Calculated properties

Task: estimate the optB88-vdW result for beta-GaS in P63/mmc.
Answer: elastic constant C33 37.8 GPa, elastic constant C44 9.9 GPa and elastic constant C66 39.7 GPa
Experimentally, it has a C33 of 35.8 GPa (β, single crystal, Brillouin scattering), a C44 of 9.8 GPa (Brillouin scattering by Polian et al.) and a C66 of 44.3 GPa (Brillouin scattering by Polian et al.).

Q: What does RPBE give for B1 MgS?
A: The elastic constant C33 is 127 GPa, the elastic constant C44 is 52.5 GPa and the elastic constant C66 is 52.5 GPa.